Computed values

SnGe<sub>2</sub>SiO<sub>8</sub> (Imm2), at 12 GPa; mBJ; calculated smallest direct gap: 4.204 eV
ruthenium diselenide (P-3m1); DFT-LDA; formation energy: -0.18 eV per atom; vs lab value: RuSe2 (Pa-3): formation enthalpy -175.3 kJ/mol (298.15 K, weighted average of second- and third-law evaluations, selenium vapour pressure)
NbHfPb<sub>2</sub>O<sub>6</sub> (P4/mmm), -1.2% biaxial strain in the (110) plane; MACE-MPA-0 (machine-learned potential); volume: 14.0 Å³ per atom
calcite-type GaBO3 (R-3c), -0.5% uniaxial strain along [1-100]; PET-OMAD-S (machine-learned potential); volume: 8.6 Å³ per atom; vs lab value: unstrained GaBO3 (R-3c): volume 8.53 Å³/atom (100 K, diffraction)
Nb<sub>2</sub>Al<sub>2</sub>Mg<sub>3</sub>BaO<sub>12</sub> (I4mm); HSE06@PBE; calculated smallest direct gap: 3.028 eV
Zr<sub>3</sub>Hf<sub>2</sub>N<sub>5</sub> (C2/m); PET-OMat-S (machine-learned potential); bulk modulus: 242 GPa
Cd<sub>7</sub>HgS<sub>6</sub>Te<sub>2</sub> (P3m1), +1% biaxial strain in the (0001) plane; Stillinger-Weber (force field); volume: 27.3 Å³ per atom
cementite (Fe3C) (Pnma); SevenNet-0 (machine-learned potential); volume: 9.5 Å³ per atom; vs lab value: volume 9.69 Å³/atom (280 K, diffraction)
rock-salt BaSe (Fm-3m); GGA-PBE; volume: 36.9 Å³ per atom; vs lab value: volume 35.94 Å³/atom (diffraction)
RuPdNi2Ge4 (Pm), +0.75% biaxial strain in the (100) plane; MACE-MPA-0 (machine-learned potential); energy relative to the unstrained cell: 0.799 meV/atom; mean in-plane stress, positive in tension: 1.138 GPa
cubic diamond (carbon), +3% biaxial strain in the (001) plane; AIREBO (force field); lowest optical phonon at the zone centre (negative if imaginary): 1448 cm⁻¹
GeSn<sub>2</sub>N<sub>4</sub> (P2<sub>1</sub>/m); DFT-LDA; calculated smallest direct gap: 0.767 eV
Ag<sub>5</sub>PS<sub>4</sub>Cl<sub>2</sub> (Amm2), -0.8% biaxial strain in the (010) plane; DFT-LDA; electron effective mass: 0.23 electron masses
TiZrHf<sub>2</sub>O<sub>8</sub> (Pm), +1.5% biaxial strain in the (010) plane; GGA-PBE (remark: doubtful); electron effective mass: 3.75 electron masses
AlGaAs<sub>2</sub> (P3m1), at 1.5 GPa; GGA-PBE; lattice constant a: 4.019 Å; lattice constant c: 13.22 Å; density: 4.428 g/cm³; mean distance to the nearest neighbour: 2.464 Å; shortest distance from Al to its first shell of neighbours: 2.461 Å; longest distance from Al to its first shell of neighbours: 2.473 Å
PtNiCu2Al4 (Pmmm), -1% biaxial strain in the (001) plane; PET-OMat-S (machine-learned potential); volume: 13.3 Å³ per atom